NiPd3Se4 [P42/m] by r²SCAN => principal component of the electric field gradient at the nickel site -9.71 ×10²¹ V/m², EFG asymmetry parameter η at the Ni site 0.20, modulus of the nickel nuclear quadrupole coupling e²Qq/h 38.0 MHz, highest nuclear quadrupole resonance frequency of nickel 19.1 MHz, principal component of the electric field gradient at the selenium site -9.69 ×10²¹ V/m², EFG asymmetry parameter η at the Se site 0.49
PuLa3Cs3O8 [#166] by r²SCAN => magnitude of the Pu spin magnetic moment with spin-orbit coupling 3.38 Bohr magnetons, net μ_spin (SOC) 3.82 μB per formula unit
Rh2O3(II)-type alumina by r²SCAN => ∂Eg/∂p 46.8 meV/GPa, calculated bandgap volume deformation potential αV -12.0 eV, calculated volume deformation potential of the minimum direct band gap -12.0 eV, bulk modulus 256 GPa [lab value: Al2O3 (R-3c): bulk modulus = 255 GPa]
Ti2At3Cl3 [#189] by r2SCAN+rVV10 => mean Bader atomic volume of titanium 10.4 Å^3, mean Bader atomic volume of astatine 48.2 Å^3, mean Bader atomic volume of chlorine 32.0 Å^3